1. In3SbP2 (I-4m2), -0.5% equibiaxial strain in (110): WC (remark: without LO-TO splitting) highest optical phonon frequency at Γ 301 cm^-1; vs measured: In3SbP2 (alloy, F-43m): highest zone-centre phonon 295 cm⁻¹ (film, room-temperature Raman scattering)
2. Pt2ZnSn (F-43m): PET-OMAD-S (machine-learned potential) (remark: without LO-TO splitting) highest optical phonon frequency at Γ 163 cm^-1
3. cubic BaSnO3 (Pm-3m), +1.5% uniaxial strain along [110]: PET-OMat-S (machine-learned potential) (remark: without LO-TO splitting) highest optical phonon frequency at Γ 575 cm^-1; vs measured: BaSnO3 (cubic perovskite, Pm-3m): highest zone-centre phonon 723 cm⁻¹ (single crystal, LO3 mode, flux-grown, far-IR spectroscopy)
4. rock salt InN (Fm-3m): DFT (PBE) (remark: without LO-TO splitting) highest optical phonon frequency at Γ 248 cm^-1; vs measured: InN (F-43m): highest zone-centre phonon 457 cm⁻¹ (film, Raman scattering)
5. ordered Zr0.5Hf0.5O2 (P2/c), at the lattice parameters of ZrTiO4: PET-MAD-S 1.6 (machine-learned potential) (remark: without LO-TO splitting) highest optical phonon frequency at Γ 893 cm^-1
6. Sn2Cd3Se4Te (I4mm): PET-MAD-S 1.6 (machine-learned potential) (remark: without LO-TO splitting) highest optical phonon frequency at Γ 166 cm^-1
7. ZrN (P63/mmc): DFT (PBE) (remark: without LO-TO splitting) highest optical phonon frequency at Γ 618 cm^-1
8. Pb2Zn2Se2TeS (P3m1): r2SCAN meta-GGA (remark: without LO-TO splitting) highest optical phonon frequency at Γ 286 cm^-1
9. cubic HfO2: PET-OMat-S (machine-learned potential) (remark: without LO-TO splitting) highest optical phonon frequency at Γ 569 cm^-1; vs measured: HfO2 (P21/c): highest zone-centre phonon 773 cm⁻¹ (Raman scattering)
10. Ti2CSe2 (I4/mmm): r2SCAN+rVV10 (remark: without LO-TO splitting) highest optical phonon frequency at Γ 535 cm^-1
11. InScSTe2, sheet, +1% biaxial strain in its plane: PET-OMat-S (machine-learned potential) (remark: without LO-TO splitting) highest optical phonon frequency at Γ 258 cm^-1
12. B2NAs (R3m): MACE-MPA-0 (machine-learned potential) (remark: without LO-TO splitting) highest optical phonon frequency at Γ 914 cm^-1
13. ordered NiIn1.25Ga0.75 (P-43m): MACE-MPA-0 (machine-learned potential) (remark: without LO-TO splitting) highest optical phonon frequency at Γ 211 cm^-1
14. SbNiO3 (R3): DFT (PBE) (remark: without LO-TO splitting) highest optical phonon frequency at Γ 538 cm^-1
15. CoPtGeSi (P4mm): PET-OMat-S (machine-learned potential) (remark: without LO-TO splitting) highest optical phonon frequency at Γ 370 cm^-1
16. InGa3TeSe3 (P3m1): PET-OMAD-S+D3(BJ) (machine-learned potential) (remark: without LO-TO splitting) highest optical phonon frequency at Γ 293 cm^-1
17. ordered Cs0.5Li0.5Te (P63/mmc): MACE-MPA-0 (machine-learned potential) (remark: without LO-TO splitting) highest optical phonon frequency at Γ 203 cm^-1
18. HfF2I2 (Cmmm): PET-OMAD-S+D3(BJ) (machine-learned potential) (remark: without LO-TO splitting) highest optical phonon frequency at Γ 445 cm^-1
19. hcp Ag (P63/mmc), +3% (0001) biaxial strain, out-of-plane dimension fixed: GFN1-xTB (tight binding) (remark: without LO-TO splitting) highest optical phonon frequency at Γ 144 cm^-1
20. Pb5C2Ge3 (I-4m2): PET-OMAD-S (machine-learned potential) (remark: without LO-TO splitting) highest optical phonon frequency at Γ 425 cm^-1
21. HfPtSe4 (P2/m): PBE+D3(BJ) (remark: without LO-TO splitting) highest optical phonon frequency at Γ 224 cm^-1
22. SrCd2Sb2 (P-3m1): r2SCAN meta-GGA (remark: without LO-TO splitting) highest optical phonon frequency at Γ 136 cm^-1
23. NbMoSSe3 (P3m1): GFN1-xTB (tight binding) (remark: without LO-TO splitting) highest optical phonon frequency at Γ 350 cm^-1
24. CsCu2Br3 (Cmcm), at 3 GPa: DFT (PBEsol) (remark: without LO-TO splitting) highest optical phonon frequency at Γ 217 cm^-1